Computed values

PtNiGe2 in P21/m, (010) surface, 3.6 Å film by PBE → density of states within about 0.2 eV of the Fermi energy 0.557 states/eV per atom
(010) NbWMo$_{2}$ surface in Cmm2, #35, 9.1 Å slab by r2SCAN+rVV10 → density of states within about 0.2 eV of the Fermi energy 0.741 states/eV per atom
rutile-type WO$_{2}$ by PBEsol → density of states within about 0.2 eV of the Fermi energy 0.245 states/eV per atom
(11-20) CdHgSTe surface in P3m1, #156, 6.6 Å slab by PBEsol → calculated E$_{g}$ 1.35 eV
BaGa$_{2}$Au$_{3}$ in P-3m1, #164 by PET-OMAD-S (machine-learned potential) → volume 21.7 Å³ per atom
(100) YAl$_{4}$N$_{5}$ surface in C2/m, #12, 17.4 Å slab by HSE06 → calculated E$_{g}$ 1.11 eV
(11-20) MgCdSSe surface in P3m1, #156, 12.5 Å slab by revPBE (remark: doubtful: it includes the strain energy of another functional's geometry) → surface formation energy 0.25 J m⁻²
RuCoIrNiSi$_{8}$ in P2/m, #10 by vdW-DF-cx (remark: doubtful: it includes the strain energy of another functional's geometry) → mixing energy relative to RuCo$_{2}$NiSi$_{8}$ and RuIr$_{2}$NiSi$_{8}$ in the Cmmm structure 7.793 meV/atom
(100) Nb$_{2}$W$_{3}$Mo$_{2}$ surface in C2/m, #12, 9.9 Å slab by LDA → average nearest-neighbor distance ⟨d$_{NN}$⟩ 2.654 Å, height difference between the highest and lowest nuclei in the film 8.879 Å, smallest interatomic separation 2.626 Å
CsNiCl$_{3}$ in P6$_{3}$/mmc, #194 by r2SCAN+rVV10 → calculated E$_{g}$ 2.28 eV [experiment: optical gap = 3.51 eV (powder, diffuse reflectance)]
Hf$_{2}$CoAuSn$_{2}$ in R3m, #160 by PBEsol → volume 19.9 Å³ per atom
AgCu$_{3}$O$_{2}$ in R-3m, #166, neutral H$_{\mathrm{i}}$, 24-atom supercell, elemental reference states by r2SCAN+D3(BJ) → formation energy E$_{f}$ 0.97 eV
AlGa$_{3}$As$_{2}$P$_{2}$ in Cmm2, #35 by PBEsol → average distance from As to its 4 nearest neighbors 2.435 Å
AlIn$_{2}$GaTe$_{2}$Se$_{2}$ in C2, #5 by MACE-MPA-0 (machine-learned potential) (remark: doubtful: the cell and its end members may not have kept one structure) → mixing energy relative to In$_{3}$GaTe$_{2}$Se$_{2}$ and Al$_{3}$GaTe$_{2}$Se$_{2}$ in the C2 structure 48.91 meV/atom
NbMo5, (100) film, about 8 Å thick ({111} on the underlying cubic axes) by PBE → unit cell dimension a 4.495 Å, unit cell dimension b 7.814 Å, average nearest-neighbor distance ⟨d$_{NN}$⟩ 2.588 Å, vertical height h between the lowest and highest atoms 6.819 Å
(0001) 4H-Au surface in P6$_{3}$/mmc, #194, 12.0 Å slab by PBEsol → density of states within about 0.2 eV of the Fermi energy 0.319 states/eV per atom
Ge$_{2}$SiN$_{4}$ in P2$_{1}$/m, #11 by PBE → unit cell dimension a 7.944 Å, unit cell dimension b 3.047 Å, c-axis length 7.975 Å
α-Si$_{3}$N$_{4}$ in P31c, #159, C$_{\mathrm{N}}$ (site 4 of 4), 1 of 16 replaced by SevenNet-l3i5 (machine-learned potential) → energy of substitution 3.77 eV
WCu5 in P6322, Nb substituting for W, 16.7% Nb by PBEsol → unit cell dimension a 4.459 Å, c-axis length 8.550 Å, average distance from the dopant site to its 12 nearest neighbors 2.611 Å, ΔV/V (per-atom volumes) 0.475 %
Ti$_{3}$CN$_{2}$ in P-3m1, #164 by PBE → density of states within about 0.2 eV of the Fermi energy 0.390 states/eV per atom
(11-20) Ga$_{2}$NAs surface in R3m, #160, 7.1 Å slab by r2SCAN (remark: doubtful: it includes the strain energy of another functional's geometry) → surface formation energy 0.24 J m⁻²
ordered SnS$_{0.5}$Se$_{0.5}$, sheet by PBE (remark: doubtful) → valence band maximum below the vacuum level 4.34 eV
CoAl2 in P-3m1 by LDA → density of states within about 0.4 eV of the Fermi energy 0.694 states/eV per atom, maximum local spin moment 0.002 μB
TaMoSe$_{4}$ in Cm, #8 by r2SCAN+rVV10 → volume 21.3 Å³ per atom